Simulation summary

Calculations on Cd2SeTe (space group P3m1) with HSEsol yield a calculated largest spacing between adjacent energy levels near the Fermi level of 0.922 eV and a calculated electronic gap between occupied and empty levels of 0.922 eV. With PBE, we obtain for a neutral Zn vacancy defect (v_{Zn}) in ZnMgSe2 (space group P3m1) (supercell of 36 atoms) a calculated largest spacing between adjacent energy levels near the Fermi level of 1.510 eV and a calculated electronic gap between occupied and empty levels of 0.000 eV. With LDA, we obtain for substitutional Cl on the O site (Cl_{O}) (next to 3 Mg and 1 Zn) in ZnMgO2 (space group P3m1) (on 1 of 18 sublattice sites) a calculated largest spacing between adjacent energy levels near the Fermi level of 1.468 eV and a calculated electronic gap between occupied and empty levels of 0.000 eV. When Mg0.5Zn0.5O (alloy) is measured, the band gap is 4.5 eV (film). With PBEsol, we obtain for substitutional In on the Sn site (In_{Sn}) in SnSi5C6 (space group P3m1) (on 1 of 4 sublattice sites) a calculated largest spacing between adjacent energy levels near the Fermi level of 0.510 eV and a calculated electronic gap between occupied and empty levels of 0.000 eV. Calculations on neutral antisite In on the Ga sublattice (In_{Ga}) (site 2 of 3) in Al2Ga3InN6 (space group P3m1) (supercell of 36 atoms) with PBE0@PBE yield a calculated largest spacing between adjacent energy levels near the Fermi level of 3.024 eV and a calculated electronic gap between occupied and empty levels of 3.024 eV. Calculations on substitutional B on the Si site (B_{Si}) (site 4 of 8) in GeSi15 (space group Amm2) (on 1 of 30 sublattice sites) with r2SCAN yield a calculated largest spacing between adjacent energy levels near the Fermi level of 0.694 eV and a calculated electronic gap between occupied and empty levels of 0.000 eV. Calculations on a neutral Ga-on-Al antisite (site 2 of 4) in Al4GaN5 (space group R3m) (40-atom cell) with r²SCANh yield a calculated largest spacing between adjacent energy levels near the Fermi level of 4.164 eV and a calculated electronic gap between occupied and empty levels of 4.164 eV. Calculations on substitutional As on the S site (As_{S}) (site 2 of 5) in Sn3S5Se (space group P3m1) (on 1 of 20 sublattice sites) with PBE+D3(BJ) yield a calculated largest spacing between adjacent energy levels near the Fermi level of 0.610 eV and a calculated electronic gap between occupied and empty levels of 0.000 eV. With PBEsol, we obtain for Cu substituting for Hf in monoclinic HfO2 (space group P21/c) (1 in 8) a calculated largest spacing between adjacent energy levels near the Fermi level of 3.614 eV and a calculated electronic gap between occupied and empty levels of 0.157 eV. Experiment gives undoped HfO2 (monoclinic, P21/c) a band gap of 5.7 eV. With PBE0, we obtain for a neutral S vacancy (site 2 of 2) in Li3BS3 (space group Pnma) (28-atom cell) a calculated largest spacing between adjacent energy levels near the Fermi level of 3.055 eV and a calculated electronic gap between occupied and empty levels of 3.055 eV. With HSE06, we obtain for B4 MgO a calculated largest spacing between adjacent energy levels near the Fermi level of 5.097 eV and a calculated electronic gap between occupied and empty levels of 5.097 eV. Measurements on MgO (magnesia, Fm-3m) find a band gap of 7.8 eV. Calculations on ZnMgTe2 (space group R3m) with vdW-DF2 yield a calculated largest spacing between adjacent energy levels near the Fermi level of 1.444 eV and a calculated electronic gap between occupied and empty levels of 1.444 eV. Calculations on a neutral Al interstitial (Al_{i}) in γ-AlLiO2 (supercell of 32 atoms) with HSE06@PBE (remark: doubtful) yield a calculated largest spacing between adjacent energy levels near the Fermi level of 2.062 eV. Calculations on Ga2TeSe (space group P-6m2) with HSE06@PBE yield a calculated largest spacing between adjacent energy levels near the Fermi level of 0.799 eV and a calculated electronic gap between occupied and empty levels of 0.799 eV. In experiments on GaTe0.5Se0.5 (alloy, monoclinic, C2/m), the band gap is 1.8 eV (nanostructure, photoluminescence). With HSE06, we obtain for spinel In2MgO4 a calculated largest spacing between adjacent energy levels near the Fermi level of 3.538 eV and a calculated electronic gap between occupied and empty levels of 3.538 eV. With r2SCAN, we obtain for Cd substituting for In (next to 3 As and 1 P) in InGaPAs (space group P3m1) (1 in 8) a calculated largest spacing between adjacent energy levels near the Fermi level of 0.479 eV and a calculated electronic gap between occupied and empty levels of 0.000 eV.